PET-OMAD-S (machine-learned potential) predicts that Ta2AsP [Pc] has an atomic volume of 16.3 A^3/atom. PBEsol gives rock-salt TlCl an atomic volume of 31.6 A^3/atom. Experiment gives TlCl (Pm-3m) a volume of 29.68 Å³/atom (diffraction). PBEsol predicts that rutile GeO2 [P42/mnm] (+1% biaxial strain in the (001) plane) has an atomic volume of 9.6 A^3/atom. Experiment gives unstrained GeO2 (P42/mnm) a volume of 9.26 Å³/atom (diffraction). r2SCAN gives purple plague (AuAl2) an atomic volume of 18.1 A^3/atom. In the lab, it shows a volume of 18.00 Å³/atom (diffraction). MACE-MPA-0 (machine-learned potential) predicts that ZnSe [Fm-3m] has an atomic volume of 19.2 A^3/atom. Experimentally, ZnSe (F-43m) has a volume of 22.76 Å³/atom (diffraction). LDA predicts that CdZnS2 [R3m] has an atomic volume of 21.0 A^3/atom. PBEsol predicts that zinc-blende ZnS [F-43m] (+0.8% biaxial strain in the (001) plane) has an atomic volume of 19.3 A^3/atom. When unstrained ZnS (F-43m) is measured, the volume is 19.09 Å³/atom (diffraction). rVV10 gives RuPtAgGa [#216] an atomic volume of 15.8 A^3/atom. EAM (force field) gives L10 NiCu [#123] an atomic volume of 11.3 A^3/atom. PET-MAD-S 1.6 (machine-learned potential) gives galena (PbS) [Fm-3m] an atomic volume of 26.8 A^3/atom. Experiment gives it a volume of 25.91 Å³/atom (150 K, diffraction). PBEsol gives ScGaAl2N4 [#160] an atomic volume of 9.3 A^3/atom. PET-OMAD-S (machine-learned potential) gives omega-phase Ti (uniaxial strain ε = +0.5% along [1-100]) an atomic volume of 16.5 A^3/atom. In the lab, unstrained Ti (P63/mmc) shows a volume of 17.66 Å³/atom (diffraction). LDA predicts that In2AlAs3 [#156] has an atomic volume of 25.6 A^3/atom. PBE predicts that hcp Hf [P63/mmc] has an atomic volume of 22.5 A^3/atom. Experiment gives it a volume of 22.35 Å³/atom (diffraction). PBEsol predicts that ordered Sc0.25Ga0.75N [#8] has an atomic volume of 12.1 A^3/atom. LDA predicts that zircon-type LuPO4 has an atomic volume of 11.1 A^3/atom. In the lab, LuPO4 (I41/amd) shows a volume of 11.45 Å³/atom (diffraction). r2SCAN gives BaCu2S2 [#139] an atomic volume of 19.1 A^3/atom. In experiments on BaCu2S2 (Pnma), the volume is 19.51 Å³/atom (diffraction). SevenNet-l3i5 (machine-learned potential) gives CsCdH3 [#221] an atomic volume of 16.3 A^3/atom. r2SCAN predicts that zinc-blende AlAs has an atomic volume of 22.9 A^3/atom. Experiment gives it a volume of 22.67 Å³/atom (diffraction). MEAM (force field) gives TiAl [#123] (m/n superlattice, m = 3, n = 3) an atomic volume of 16.9 A^3/atom. PET-MAD-S 1.6 (machine-learned potential) predicts that GaBAs2 [P-4m2] (+1% biaxial strain in the (001) plane) has an atomic volume of 18.2 A^3/atom. CHGNet 0.3.0 (machine-learned potential) predicts that Al [#141] has an atomic volume of 18.9 A^3/atom. In the lab, Al (Fm-3m) shows a volume of 16.60 Å³/atom (diffraction). PET-OMat-S (machine-learned potential) gives InAl2PAs2 [#119] (+0.75% (001) biaxial strain) an atomic volume of 24.5 A^3/atom. PBEsol gives layered LiCoO2 [R-3m] an atomic volume of 7.9 A^3/atom. In experiments on it, the volume is 8.04 Å³/atom (298 K, diffraction). PW91 gives Cu [Fm-3m] (at 4.5 GPa) an atomic volume of 11.7 A^3/atom. In experiments on Cu (Fm-3m) at ambient pressure, the volume is 11.83 Å³/atom (diffraction). PET-OMat-S (machine-learned potential) gives rosiaite-type PbSb2O6 (at 6 GPa) an atomic volume of 14.3 A^3/atom. As measured, PbSb2O6 (P-31m) at ambient pressure has a volume of 14.54 Å³/atom (diffraction). PBEsol gives matlockite (PbFCl) an atomic volume of 19.8 A^3/atom. Experimentally, it has a volume of 20.31 Å³/atom (diffraction). PBEsol gives KYS2 [R-3m] an atomic volume of 25.0 A^3/atom. When it is measured, the volume is 25.54 Å³/atom (293 K, diffraction). PBE predicts that ordered Ta0.5Nb0.5Si [#225] has an atomic volume of 15.7 A^3/atom. LDA predicts that rock-salt SrO [#225] (at 6 GPa) has an atomic volume of 15.4 A^3/atom. When SrO (Fm-3m) at ambient pressure is measured, the volume is 17.19 Å³/atom (298 K, diffraction). LDA gives B2NAs [P-4m2] (+2% biaxial strain in the (001) plane) an atomic volume of 9.6 A^3/atom. MACE-MPA-0 (machine-learned potential) gives D022 VAl3 (+3% (001) biaxial strain) an atomic volume of 14.9 A^3/atom.